AlN (No. 194) (under 3 GPa) was studied in GW (G0W0 from PBE), where its computed band gap equals 3.13 eV. When AlN (wurtzite, P63mc) at ambient pressure is measured, the band gap is 6.3 eV (298 K).

Within AM05, MnAu<sub>2</sub> (No. 139) (biaxially strained by -1.5% in the (001) plane) is found to have a computed band gap of 0.00 eV.

Within PBE, RbBiO<sub>3</sub> (No. 221) is found to have a computed band gap of 0.00 eV.

IrWO<sub>5</sub> (No. 38) (+2% [010] uniaxial strain) was studied in r2SCAN+D3(BJ)-ATM, where its computed band gap equals 0.00 eV.

LiInO<sub>2</sub> (No. 141) (-2% [001] uniaxial strain) was studied in LDA (VWN), where its computed band gap equals 2.00 eV. In the lab, LiInO2 (I41/amd) shows an optical gap of 4.0 eV (from a Tauc plot, at an unstated temperature, by diffuse reflectance, on a powder).

Within r2SCAN, Ga2Al3P5 (C2) (on the lattice of Ga2Al3As5) is found to have a computed band gap of 2.10 eV.

Within PBE0+D3(BJ)-ATM, Ba<sub>3</sub>SnTi<sub>2</sub>O<sub>9</sub> (No. 123) (biaxially strained by +1% in the (100) plane) is found to have a computed band gap of 3.89 eV.

Zn3S2Te (I-4m2) was studied in PW91, where its computed band gap equals 1.03 eV.

VSe (No. 186) was studied in SCAN, where its computed band gap equals 0.00 eV.

Within HSE06@PBE, RbBe2BO3F2 (R32) is found to have a computed band gap of 7.90 eV. Experiment gives RbBe2BO3F2 (R32) an optical gap of 8.18 eV (UV absorption edge).

Within r2SCAN, HfNb<sub>3</sub>N<sub>4</sub> (No. 44) (+3% biaxial (100) strain at constant perpendicular cell length) is found to have a computed band gap of 0.00 eV.

Within PBE, a sheet of NbW<sub>2</sub>S<sub>6</sub> (uniaxial ε = -1.2% along the shortest lattice translation) is found to have a computed band gap of 0.00 eV.